First-principles data

ordered Ga0.5Al0.5P (P-4m2) by r²SCANh → formation energy -0.66 eV per atom
CsOs2P2 (I4/mmm), spin-unpolarized by DFT-r2SCAN → formation energy -0.47 eV per atom
Ni6SbSn (Pmm2) by DFT-r2SCAN → formation energy -0.11 eV per atom
LaTaN3 (P21/c) by r²SCANh → formation energy -1.39 eV per atom
FeMoO5P (C2/c) by DFT-r2SCAN → formation energy -1.95 eV per atom
CCr3Zn (R-3m) by DFT-r2SCAN → formation energy 0.08 eV per atom
CrRu3Si3Te (R3) by DFT-r2SCAN → formation energy -0.23 eV per atom
tetragonal niobium oxide phosphate by r²SCAN+U → formation energy -2.80 eV per atom
lithium metaborate (P41212) by DFT-PBE → formation energy -2.36 eV per atom [measured: LiBO2 (P21/c): formation enthalpy -2.648 eV per atom (at 298 K)]
Ba3Hf2O9Zr (P63/mmc) by DFT-HSE06 → formation energy -3.38 eV per atom
HoPtSi (Pnma) by DFT-PBE → formation energy -1.20 eV per atom
iron monoxide (P-1) by r²SCAN+U → formation energy -1.41 eV per atom [measured: FeO (wüstite, Fm-3m): formation enthalpy -272 kJ/mol (298.15 K, actual composition about Fe0.95O)]
In2MnO4 (Fd-3m) by r²SCAN+U → formation energy -1.95 eV per atom
Lu3S4 (Pm-3m) by DFT-PBE → formation energy -1.90 eV per atom
Sn3Sr5 (I4/mcm) by DFT-PBE → formation energy -0.64 eV per atom
I4PdPt (C2/c) by HSE06+D3 → formation energy -0.24 eV per atom
lutetium orthotantalate (P21) by DFT-r2SCAN → formation energy -3.46 eV per atom
Co3NaS5 (Cmcm) by DFT-r2SCAN → formation energy -0.48 eV per atom
As3Pt4Sn6Te3 (R3) by DFT-r2SCAN → formation energy -0.41 eV per atom
Zn3Se3·8H2O (P21) by r²SCAN+rVV10 → formation energy -1.00 eV per atom
MnSiSrTe4 (I-4) by DFT-PBEsol → formation energy -0.47 eV per atom
Co6NiRh (P-6m2) by DFT-PBE → formation energy 0.01 eV per atom
BeCs2HfO4 (I-4) by DFT-r2SCAN → formation energy -2.67 eV per atom
AlPO4·6H2O (P63mc) by r²SCAN+rVV10 → formation energy -1.51 eV per atom
In7O16Se7Si8 (P-6) by r²SCAN+rVV10 → formation energy -2.14 eV per atom
F6FeGaN2 (Ima2) by r²SCAN+U → formation energy -2.21 eV per atom
CrFe4LiO8 (C2/m) by r²SCAN+U → formation energy -1.90 eV per atom
hafnium(III) nitride (P63/mmc) by DFT-r2SCAN → formation energy -1.92 eV per atom [measured: HfN (B1, Fm-3m): formation enthalpy -88.2 kcal/mol (298 K)]
Cs2F6PbZn (P-3m1) by PBE0 → formation energy -2.57 eV per atom
SiC (Pmn21) by DFT-PBE → formation energy -0.15 eV per atom [measured: SiC (β, F-43m): formation enthalpy -66.88 kJ/mol (298 K)]
F8GePb (C2/m) by DFT-r2SCAN → formation energy -2.29 eV per atom
YMnNi (P63/mmc) by DFT-r2SCAN → formation energy -0.17 eV per atom